| compound | symmetry | observed | functional | optical dielectric constant calculated with r2SCAN |
|---|---|---|---|---|
| hexagonal PbThF6 | #174 | - | r²SCAN | 2.66 |
| Th(SeO3)2 | C2/c | - | r²SCAN | 3.62 |
| K5AgP2 | R-3m | - | r²SCAN | 5.23 |
| Rb2SrSnTe4 | I-42m | - | r²SCAN | 5.81 |
| tetragonal BaLu2ZnO5 | #140 | - | r²SCAN | 4.38 |
| orthorhombic K2P3 | #69 | - | r²SCAN | 4.60 |
| trigonal Pb2AlBr7 | #157 | - | r²SCAN | 3.68 |
| LiTeOF5 | C2/m | - | r²SCAN | 2.25 |
| trigonal Na3YP6O18 | #149 | - | r²SCAN | 2.36 |
| monoclinic Li4H2B4O9 | #5 | - | r²SCAN | 2.69 |
| Cs2LiScF6 | Fm-3m | - | r²SCAN | 2.37 |
| chalcopyrite copper aluminum sulfide | - | - | r²SCAN | 6.00 |
| monoclinic Li4VO4F | #4 | - | r²SCAN | 2.80 |
| orthorhombic Al3PSe3 | #20 | - | r²SCAN | 5.93 |
| rhombohedral TiNb3O6 | #148 | - | r²SCAN | 9.38 |
| quartz-type boron phosphate | - | BPO4 (tetragonal I-4): electronic permittivity = 2.7 (single crystal, in the basal plane, 300 K, FTIR reflectivity) | r²SCAN | 2.69 |
| hexagonal KCuTe | #194 | - | r²SCAN | 6.52 |
| hexagonal LiBH4 | P63mc | - | r²SCAN | 2.36 |
| rhombohedral Zn2SiO4 (zinc silicate) | #148 | - | r²SCAN | 2.97 |
| rhombohedral NaLi2AlF6 | #146 | - | r²SCAN | 1.90 |
| orthorhombic Tl2Ag2TeS | #26 | - | r²SCAN | 13.63 |
| wolframite indium tantalate | - | - | r²SCAN | 4.49 |
| monoclinic Hg2Cd3S4Cl2 | #8 | - | r²SCAN | 5.45 |
| cubic RbBaAlF6 | #216 | - | r²SCAN | 2.19 |
| defect chalcopyrite HgGa2Se4 | I-4 | - | r²SCAN | 7.61 |
| Li6OF4 | R-3m | - | r²SCAN | 2.08 |
| monoclinic Li2ZrO3 | C2/c | - | r²SCAN | 3.87 |
| SrBeGe2S6 | P1 | - | r²SCAN | 5.42 |
| cubic NaRhO2 | #227 | - | r²SCAN | 5.96 |